[PW91] rock-salt titanium mononitride [#225], (001) facet, thickness t = 6.4 Å (remark: doubtful: it includes the strain energy of another functional's geometry): surface energy = 1.26 J/m2
[LDA] monoclinic Al6PAs5 [#8], substitutional Sn on the As site (site 3 of 5), 1 in every 10 substituted (remark: doubtful): net spin moment of the cell = 0.425 μB, largest spin moment on one atom = 0.102 μB
[HSE06@PBE] hexagonal boron nitride (BN) [#187]: calculated widest gap near the Fermi level = 5.662 eV, calculated gap between filled and empty levels = 5.662 eV [lab value: optical gap = 6.04 eV (deep-UV cryogenic micro-photoluminescence of the exciton)]
[r²SCAN] rhombohedral aluminum vanadium arsenide Al3V2As3 [#155]: density of states within about 0.4 eV of the Fermi level = 0.482 states/eV per atom, spin polarisation near the Fermi level = 19.22 %, largest spin moment on one atom = 1.868 μB
[PET-OMat-S (machine-learned potential)] wurtzite indium(III) nitride: formation energy = 0.03 eV/atom [lab value: formation enthalpy = -4.8 kcal/mol (298 K)]
[HSE06@PBE] SbGaSe2S, ultrathin sheet (remark: doubtful): ionization potential = 5.70 eV
[PBE] CoAl [R-3m], (10-10) surface, 4.6 Å film: magnetic moment = 0.41 μB/atom
[r²SCAN+rVV10] rhombohedral PbSb2Te4 [#166], ultrathin sheet, layer count 1: ionization potential = 5.26 eV